Formula  Method  Empirical-model Hv [GPa]  Longitudinal sound velocity v_l (polycrystalline) [km/s]  Aggregate shear-wave velocity V_S [km/s]  θ_D from the mean sound velocity [K]  experiment
zinc blende gallium nitride  PBEsol  16.14  7.355  4.180  615.4  Knoop hardness = 1830 kgf/mm² (zincblende); GaN (P63mc): transverse speed of sound = 4.444 km/s (single crystal, average of measured single-crystal elastic constants), Debye temperature = 592 K (calorimetric, T→0 limit from published cryogenic heat capacities); GaN (wurtzite, P63mc): longitudinal speed of sound = 8 km/s
zinc blende aluminum nitride  PET-MAD-S 1.6 (machine-learned potential)  19.97  10.62  6.369  959.9  AlN (P63mc): longitudinal speed of sound = 11 km/s, transverse speed of sound = 6.27 km/s (ceramic, hot pressed, 1% porosity), Debye temperature = 967 K (from elastic constants, from the measured elastic constants of Gerlich); AlN (hexagonal, P63mc): microindentation hardness = 12 GPa